First-principles data

Sb4Te3 (R-3m) by r2SCAN+rVV10 -> shear elastic modulus 16 GPa, elastic modulus (E) 42 GPa
Mo9Mn3C4 (P63/mmc) by r2SCAN -> shear elastic modulus 100 GPa, elastic modulus (E) 255 GPa
Sr2AgHgSnSb (P3m1) by r2SCAN+rVV10 -> shear elastic modulus 29 GPa, elastic modulus (E) 71 GPa
CrB$_{2}$ (chromium diboride) (P6$_{3}$/mmc) by r2SCAN -> shear elastic modulus 251.2 GPa, elastic modulus (E) 583 GPa [experiment: CrB2 (P6/mmm): shear modulus 175 GPa (single crystal, 300 K, rectangular parallelepiped resonance), Young's modulus 540 GPa]
Tc$_{2}$Mo$_{2}$Li$_{3}$NaO$_{12}$ (Pn-3) by r2SCAN+U -> shear elastic modulus 108 GPa, elastic modulus (E) 264 GPa
MnTi$_{4}$ (P2$_{1}$3) by r2SCAN -> shear elastic modulus 24 GPa, elastic modulus (E) 66 GPa
BeCu$_{2}$O$_{4}$ (Pnma) by r2SCAN -> shear elastic modulus 105 GPa, elastic modulus (E) 267 GPa
ThMn3Au2 (P6/mmm) by r2SCAN -> shear elastic modulus 48 GPa, elastic modulus (E) 125 GPa
SrVO3 (P-3m1) by r2SCAN -> shear elastic modulus 79 GPa, elastic modulus (E) 203 GPa [experiment: SrVO3 (Pm-3m): shear modulus 90 GPa, Young's modulus 224 GPa]
SnCa$_{2}$I$_{3}$ (P-3m1) by r2SCAN+rVV10 -> shear elastic modulus 10 GPa, elastic modulus (E) 25 GPa
In$_{4}$Mn$_{3}$Zn$_{2}$Bi$_{2}$Te$_{8}$ (Pmm2) by r2SCAN+rVV10 -> shear elastic modulus 15 GPa, elastic modulus (E) 39 GPa
In$_{2}$PtRh$_{3}$Sb$_{2}$ (Pm) by r2SCAN+rVV10 -> shear elastic modulus 41 GPa, elastic modulus (E) 111 GPa